Simulation summary

tetragonal CrNi<sub>2</sub>Ag [P4/mmm, tetragonal] by MACE-MPA-0 (machine-learned potential) (remark: without LO-TO splitting) → highest zone-center phonon 259 cm⁻¹
triclinic MgCdZnTe<sub>3</sub> [P1, triclinic] by TASK → electron effective mass 0.20 electron masses
hexagonal Zr<sub>4</sub>InO<sub>2</sub>S [P-6m2, hexagonal] by SevenNet-0 (machine-learned potential) → shear modulus (Hill average) 45.00 GPa, Young's modulus (Hill average) 121.5 GPa, elastic constant C11 231.1 GPa, elastic constant C12 162.5 GPa, elastic constant C13 67.46 GPa, elastic constant C33 192.4 GPa
tetragonal Ba<sub>2</sub>HfZrO<sub>6</sub> [P4/mmm, tetragonal], -2.4% biaxial strain in the (001) plane, other dimensions held by DFT-r2SCAN → energy relative to the unstrained cell 24.87 meV/atom, mean in-plane stress, positive in tension -11.78 GPa
tetragonal BeGa<sub>2</sub>SiN<sub>4</sub> [I-42m, tetragonal] by DFT-r2SCAN → density 4.902 g/cm³, mean distance to the nearest neighbour 1.810 Å, lattice constant a 4.282 Å, lattice constant c 8.594 Å, mean distance from the Ga site to its 4 nearest neighbours 1.928 Å
monoclinic Tl<sub>2</sub>Ga<sub>3</sub>P<sub>3</sub>S<sub>3</sub> [Pm, monoclinic] by TASK → electron effective mass 0.21 electron masses
monoclinic KBiO<sub>2</sub> [C2/c, monoclinic] by DFT-PBEsol → volume 18.8 Å³ per atom; vs experiment: volume 18.92 Å³/atom (diffraction)
FeB-type TiSi by DFT (LDA) → volume 14.1 Å³ per atom
BeMn2O3 [Imm2], on the lattice of BeZn2O3 by DFT-HSE06 → largest spin moment on one atom 4.170 μB
orthorhombic Ti<sub>2</sub>Ir<sub>3</sub>RhSn<sub>2</sub> [C222, orthorhombic] by DFT-HSE06 → density of states within about 0.4 eV of the Fermi level 0.146 states/eV per atom, highest zone-centre vibration of the computed cell 316.7 cm⁻¹, energy of mixing from TiRh2Sn and TiIr2Sn in the I4/mmm structure -6.200 meV/atom
rhombohedral GdGaO<sub>3</sub> [R3c, rhombohedral] by DFT-HSE06 (remark: doubtful: the cell and its end members may not have kept one structure) → energy of mixing from Ga2O3 and Gd2O3 in the R-3c structure -16.42 meV/atom
rhombohedral Pb<sub>2</sub>CdSnSe<sub>4</sub> [R3m, rhombohedral] by MACE-MPA-0 (machine-learned potential) (remark: without LO-TO splitting) → highest zone-center phonon 165 cm⁻¹